First-principles data

Compound, Symmetry, System, Functional, Remark, Result, observed
BaO₂PTa, "P4/mmm, tetragonal", -, TPSS, -, average volume per atom 17.3 Å³ per atom, -
Zn2SnSiO6, R3, +1.2% biaxial strain in the (0001) plane, mBJ, -, electron effective mass m* 0.36 m_0, -
C₃GeTi₄, "P4̄3m, cubic", -, GFN1-xTB (tight binding), without LO-TO splitting, highest optical phonon frequency at Γ 583 cm-1, -
elpasolite CLYC, -, -, LDA, doubtful, harmonic mean of the directional hole effective masses 1.527 m_0, -
tetragonal PbTiO3, P4mm, at 4 GPa, r2SCAN, -, harmonic mean of the directional hole effective masses 0.482 m_0, -
PbS₂Sn, "R3̄m, rhombohedral", -, rev-vdW-DF2, -, energy per atom referenced to the C2/m structure -0.07 meV/atom, -
Li₂NPZn₂, "R3m, rhombohedral", -, PBEsol, -, average volume per atom 12.4 Å³ per atom, -
BrPZn₂, -, "two-dimensional crystal, +1.5% uniaxial strain along the shortest lattice vector, other dimensions fixed", HSE06@PBE, -, calculated E_gap 1.20 eV, -
H₂LiNaS₂, "Pccm, orthorhombic", -, PBE, -, crystal density 1.369 g/cm^3; mean nearest-neighbor separation 1.799 Å; unit-cell parameter a 5.503 Å; unit cell dimension b 6.284 Å; lattice constant c 6.738 Å; average Li-site bond length (8 nearest neighbors) 2.666 Å, -
NbS2, P63mc, -, PBE+D3(BJ), -, average volume per atom 18.6 Å³ per atom, -
TaPt2Si3, Pmc21, -, PBEsol, doubtful: it includes the strain energy of another functional's geometry, formation energy from the elements -0.68 eV/atom, -
MoSe₃TeV, "P3m1, trigonal", -, PBE, -, highest spin moment of any atom 0.770 Bohr magnetons, -
ordered Sn₀.₂₅Ge₀.₁₂₅Si₀.₆₂₅, "Pm, monoclinic", (100) plane strained biaxially by +1.5%, PBEsol, -, E_strained − E_unstrained 5.166 meV/atom; avg. in-plane stress (+ = tension) 2.167 GPa, -
Cd3ZnS2Se2, Pm, +1.5% uniaxial strain along [010], PBE, -, average volume per atom 26.4 Å³ per atom, -
Fe₂O₆RuSc, "R3, rhombohedral", +1.5% [0001]/[112̄0] shear strain, SevenNet-l3i5 (machine-learned potential), -, E_strained − E_unstrained 0.372 meV/atom; shear stress 0.704 GPa, -
Al₂Ga₆NP₇, "Pm, monoclinic", -, PBE+D3(BJ), -, calculated Eg^dir 0.737 eV, -
GeO₆Si₂, "C222, orthorhombic", (010) plane strained biaxially by +1.6%, PBEsol, -, electron effective mass m* 0.54 m_0, -
Ge₂PbSi, "P3m1, trigonal", -, r2SCAN, -, density of states N(E) averaged over approximately EF ± 0.4 eV 0.145 states/eV per atom, -
γ-Cu₅Zn₈, -, "biaxially strained by +1% in the (001) plane, cell otherwise fixed", PET-OMat-S (machine-learned potential), -, E_strained − E_unstrained 1.832 meV/atom; avg. in-plane stress (+ = tension) 2.182 GPa, -
GeLi₂O₆W, "P4/m, tetragonal", -, r2SCAN, doubtful: it includes the strain energy of another functional's geometry, formation energy from the elements -2.07 eV/atom, -
TiO₂ (titanium dioxide), "P3₁21, trigonal", -, rigid-ion Morse (force field), -, shear modulus (VRH average) 17.76 GPa; Young's modulus (Voigt–Reuss–Hill average) 49.97 GPa; C11 119.1 GPa; C12 63.96 GPa; C13 80.16 GPa; C33 120.1 GPa, "TiO2 (phase not stated): Young's modulus = 282 GPa (bulk); TiO2 (rutile, P42/mnm): shear modulus = 110 GPa (298 K)"
SC16 gallium arsenide, -, (111) plane strained biaxially by +1.5%, MACE-MPA-0+D3(BJ) (machine-learned potential), -, average volume per atom 21.6 Å³ per atom, unstrained GaAs (F-43m): volume = 22.59 Å³/atom (diffraction)
ordered Ga₀.₈Al₀.₂As, "Imm2, orthorhombic", uniaxially strained by +1.5% along [010], r2SCAN, -, largest Al–ligand distance in the first coordination shell 2.468 Å, -
aragonite-type lead carbonate, -, -, GLLB-SC, -, harmonic mean of the directional hole effective masses 1.496 m_0, -
AlInN₃Y, "P3m1, trigonal", (0001) plane strained biaxially by -3%, B3LYP, -, calculated E_gap 2.89 eV, -
AgAlCu, "P3m1, trigonal", -, r2SCAN, -, density of states N(E) averaged over approximately EF ± 0.2 eV 0.293 states/eV per atom; mean carrier speed at the Fermi energy 9.555 10⁵ m/s, -
AuAlO2, R-3m, -, PBEsol+U+D3, -, compression modulus 196 GPa, -
ordered PbSe₀.₅Te₀.₅, "R3̄m, rhombohedral", -, LDA, -, average volume per atom 29.5 Å³ per atom, -
O₂SnZn, "P4mm, tetragonal", under 1.5 GPa pressure, rVV10, -, average volume per atom 16.4 Å³ per atom, -
O₈Si₃Zr, "Immm, orthorhombic", -, r2SCAN, -, crystal density 4.615 g/cm^3; mean nearest-neighbor separation 1.806 Å; unit-cell parameter a 5.721 Å; unit cell dimension b 6.013 Å; lattice constant c 6.349 Å; average Si-site bond length (6 nearest neighbors) 1.824 Å, -
Pd2GeSi, P21, -, rev-vdW-DF2, -, density of states N(E) averaged over approximately EF ± 0.2 eV 0.289 states/eV per atom, -
ordered HgSe₀.₈Te₀.₂, "Imm2, orthorhombic", -, r2SCAN+D3(BJ), doubtful: it includes the strain energy of another functional's geometry, formation energy from the elements -0.25 eV/atom, -